Computed values

Formula; Space group; System; Functional; Remark; Total magnetic moment per atom [μ_B/atom]; expt.
cubic SrVO3; Pm-3m; -; DFT-PBEsol; doubtful: the k-mesh, or the interpolation on it, may be too coarse; 0.1; -
Mn2NiMg3; P4/mmm; -; PBEsol+SOC; -; 1.1; -
MnRhCoGe; F-43m; -; DFT-r2SCAN; -; 1.3; saturation moment per atom = 1.225 μB (LiMgPdSn-type (Y-type) cubic Heusler, 5 K, vibrating sample magnetometry up to 50 kOe)
Cs2LiVI6; P-3m1; +2% uniaxial strain along [0001]; DFT-PBEsol; -; 0.2; -
Au2Cu2O3; I4_1/amd; on the lattice of Ag2Cu2O3; DFT-HSE06; doubtful; 0.3; -
WMo2Co2; I4mm; -; DFT-r2SCAN; -; 0.4; -
HoSH; P-6m2; on the lattice of HoSeH; DFT (LDA); -; 1.3; -
CoIn2TiO6; R3; +2.25% biaxial strain in the (0001) plane; HSE12s; -; 0.3; -
Co2Ni3; Immm; on the lattice of Rh2Ni3; BEEF-vdW; doubtful; 1.1; -
tetrataenite (NiFe); -; +0.75% uniaxial strain along [110]; DFT-r2SCAN; -; 1.8; unstrained Fe0.5Ni0.5 (alloy, Fm-3m): saturation moment per atom = 1.69 μB (experimental value quoted from Swartzendruber et al.)
Pd9NiAg2; P4/mmm; -3% biaxial strain in the (001) plane; DFT-PBEsol; doubtful: the k-mesh, or the interpolation on it, may be too coarse; 0.1; -
Ni5Mn2Sb; I4/mmm; -; DFT-r2SCAN; -; 0.0; -
Sr3PbCu2O6; P1; C2 order; SCAN+rVV10; doubtful; 0.0; -
CoNi6Ga; P4/mmm; -; DFT-PBEsol; -; 0.5; -
Ti3RuCoCu; I4/mmm; -1.5% biaxial strain in the (001) plane; DFT-PBEsol; -; 0.1; -
ZrMn6GaSn5; P-6m2; -; DFT-HSE06; -; 1.8; -
cesium tetrafluoromanganate(II); I4/mmm; -; PBEsol+SOC; -; 0.7; -
Re3Se2Te4; P-6m2; -; r2SCAN+rVV10; -; 0.3; -
Y3Ni2MnAl3; P-62m; -2.25% biaxial strain in the (0001) plane; WC; -; 0.3; -
Heusler FeCo2Ga; -; +1.6% biaxial strain in the (001) plane; r2SCAN+rVV10; -; 1.3; unstrained FeCo2Ga (Fm-3m): saturation moment per atom = 1.29 μB (at 4.2 or 5 K)
Mn8N; Fm-3m; -; DFT-HSE06; doubtful; 0.8; -
Fe12Si5; R32; -; EV93; -; 1.5; -
ScNi5; P6/mmm; +4.5% shear strain between [1-100] and [11-20]; r2SCAN+rVV10; -; 0.3; -
Co3PtNi2; P2/m; +1.5% uniaxial strain along [010]; DFT-HSE06; -; 1.4; -
Ba4CuO5; I4/m; -; DFT-r2SCAN; -; 0.1; -
Mn3Pb; P4mm; -; DFT (LDA); -; 0.0; -
cubic Mn3Ga; Fm-3m; +3% biaxial strain in the (111) plane; DFT-r2SCAN; -; 1.0; Mn3Ga (cubic D0_3, Fm-3m): saturation moment per atom = 0.133 μB (film, 300 K, on V-buffered MgO, possible atomic disorder)
MoCrIr6; P4/mmm; -4.5% uniaxial strain along [100]; DFT (LDA); -; 0.2; -
VSnTeS2Se; Cm; on the lattice of NbSnTeS2Se; DFT-HSE06; -; 0.2; -
Mo7Co; R-3m; -; DFT-r2SCAN; not the ground state; 0.3; -
ZrMnIr; Imma; +1.5% biaxial strain in the (001) plane; DFT-PBEsol; -; 0.0; -
TaMoCo8Al2; P3m1; -; DFT-PBEsol; -; 0.2; -